Calculations on VMnCo4Ga2 in R-3m (R-3m order with 50% unlike pairs) with GGA-PBEsol yield an electronic density of states near the Fermi level (within about 0.4 eV) of 0.693 states/eV per atom, a spin polarization near the Fermi level of 33.43 %, a highest spin moment of any atom of 2.837 Bohr magnetons and an E_rel (reference: R-3m ordering, 100% unlike pairs) of 50.44 meV per atom.

Calculations on C16H10ZnN4O2 in P-1 (2 GPa) with N12 yield a harmonic mean of the directional hole effective masses of 2.145 m_e.

Calculations on orthorhombic barium disilicide in Pnma (+3.6% (100) biaxial strain) with r²SCAN yield an a of 8.793 Å, a lattice parameter b of 6.992 Å, a length of lattice vector c of 12.01 Å, a density ρ of 3.481 g cm⁻³, an average nearest-neighbor distance of 2.736 Å and a shortest Si nearest-neighbour distance of 2.397 Å. Experiment gives BaSi2 (Pnma) a = 8.92, b = 6.75, c = 11.57 Å (diffraction, on the paper's own axes). Experiment gives unstrained BaSi2 (orthorhombic BaSi2 type, Pnma) a density of 3.54 g/cm³.

Calculations on Cs2BaCdAs2 in C2 with HSE yield a density ρ of 4.634 g cm⁻³, an average nearest-neighbor distance of 3.149 Å, an a of 15.02 Å, a lattice parameter b of 15.01 Å, a length of lattice vector c of 11.16 Å and a cell angle beta (conventional cell) of 130.7 °.

With MACE-MPA-0 (machine-learned potential), we obtain for O6Si2SrZn in R-3 an arithmetic mean of the Voigt and Reuss shear moduli of 59.69 GPa, an aggregate Young's modulus Y (VRH) of 154.4 GPa, a C11 of 302.8 GPa, a C12 of 111.6 GPa, a C13 of 28.80 GPa and a C33 of 215.8 GPa.

With mBEEF, we obtain for ScInGaCrO6 in R3 a highest spin moment of any atom of 2.912 Bohr magnetons.

With GGA-PBEsol, we obtain for austenitic FeGaNi2 (↑↑↓↓) (remark: doubtful) a magnetization M of 0.00 μ_B/atom. In experiments on FeGaNi2 (orthorhombic martensite), the saturation moment per atom is 0.792 μB (5 K).

With HISS, we obtain for AuIn4LiSr2 in Amm2 an electronic density of states near the Fermi level (within about 0.2 eV) of 0.308 states/eV per atom.

Calculations on AlSbSe in P21/m with LDA yield a calculated smallest valence-to-conduction band gap at the same k-point of 1.510 eV.

With GGA-PBEsol, we obtain for NaNdO2 in R-3m a volume per atom of 14.7 A^3/atom.

With HSE, we obtain for Cu2CdGeS4 in Ama2 a calculated band gap of 0.00 eV. Experiment gives Cu2CdGeS4 (orthorhombic, Pmn21) a band gap of 2.05 eV.

With r²SCAN, we obtain for CaS2 in C2/c a calculated smallest valence-to-conduction band gap at the same k-point of 1.618 eV.

With HSE06+D3, we obtain for C10H6S2 in P-1 (at 1 GPa) a volume per atom of 10.8 A^3/atom. In the lab, C10H6S2 (P-1) at ambient pressure shows a volume of 11.80 Å³/atom (298 K, diffraction).

Calculations on AuCu in Pm-3m (+1.2% biaxial strain in the (001) plane) with r2SCAN+D3(BJ) yield a calculated band gap of 0.00 eV.

With r²SCAN, we obtain for La3OPS2 in C2/m (remark: doubtful) a harmonic mean of the directional hole effective masses of 5.719 m_e.

With MACE-MPA-0 (machine-learned potential), we obtain for Ir2Ni in P-3m1 (+1.5% (11-20) biaxial strain) a strain-induced change in total energy of 10.46 meV per atom and a direction-averaged in-plane stress σ_ip (positive for tension) of 8.076 GPa.